Simulation summary

Calculations on cubic Ca₃Fe₂Si₃O₁₂ [Ia3̄d] with HSE06+D3 yield a spin moment of iron of 4.09 μB.

As measured, Sc5Si3 (P63/mcm) has a formation enthalpy of -719.1 kJ/mol (solute-solvent drop calorimetry at 1473 K). Calculations on hexagonal Sc₅Si₃ [P6₃/mcm] with r2SCAN meta-GGA yield an enthalpy of formation of -0.81 eV atom⁻¹.

In the lab, TbMnO3 (Pnma) shows a = 5.293, b = 5.838, c = 7.403 Å (orthorhombic distorted perovskite, 300 K, Pbnm setting, diffraction, on the paper's own axes). With DFT-LDA, we obtain for o-TbMnO₃ a lattice parameter a of 5.696 Å, a lattice parameter b of 7.244 Å and a unit cell dimension c of 5.130 Å.

Measurements on YbPO4 (I41/amd) find a = 6.809, c = 5.964 Å (diffraction). With vdW-DF-cx, we obtain for xenotime YbPO₄ a lattice parameter a of 6.841 Å and a unit cell dimension c of 6.009 Å.

As measured, Tl2Hg3Te4 (C2/c) has an optical gap of 0.9 eV (at an unstated temperature). Calculations on monoclinic Tl₂Hg₃Te₄ [C2/c] with HSE06, corrected for spin-orbit coupling yield a calculated band gap Eg of 1.35 eV.

In the lab, CaAl2 (Fd-3m) shows a volume of 21.49 Å³/atom (diffraction). Calculations on cubic Laves phase CaAl₂ with PBE+D3 yield a volume per atom of 20.6 Å³/atom.

Experiment gives CsPbBr3 (Pnma) a bulk modulus of 15.5 GPa. With DFT (PBEsol), we obtain for orthorhombic CsPbBr₃ a bulk modulus K of 19 GPa.

Experimentally, Ta (Im-3m) has a volume of 18.06 Å³/atom (diffraction). With BEEF-vdW, we obtain for body-centered cubic Ta a volume per atom of 18.4 Å³/atom.

With rev-vdW-DF2, we obtain for hexagonal Sc₃In an enthalpy of formation of -0.32 eV atom⁻¹.

Calculations on hexagonal GdAgGe [P6̄2m] with PBE+D3 (remark: in its own antiferromagnetic order) yield a magnetization M of 0.00 Bohr magnetons per atom.

Measurements on NaB3O5 (P21/c) find a volume of 11.12 Å³/atom (diffraction). With r2SCAN+D3, we obtain for monoclinic NaB₃O₅ [P2₁/c] a volume per atom of 10.9 Å³/atom.

Experiment gives CeRhIn5 (P4/mmm) a = 4.656, c = 7.542 Å (tetragonal). Calculations on tetragonal CeRhIn₅ [P4/mmm] with SCAN yield a lattice parameter a of 4.659 Å and a unit cell dimension c of 7.490 Å.